CdI2-type SiS2 (P-3m1), at 4.5 GPa | r2SCAN+D3(BJ) | cell volume per atom 16.5 Å3/atom [lab value: SiS2 (I-42d) at ambient pressure: volume = 21.34 Å³/atom (diffraction)]
MoCr8 (I4/mmm) | r2SCAN meta-GGA | cell volume per atom 11.9 Å3/atom
orthorhombic Ti₂ZnGe₃ (Amm2, orthorhombic), (100) in-plane biaxial strain of +2% | HSE06 hybrid DFT | cell volume per atom 16.0 Å3/atom
trigonal HfMoSe₃Te (P3m1, trigonal) | rVV10 | cell volume per atom 24.5 Å3/atom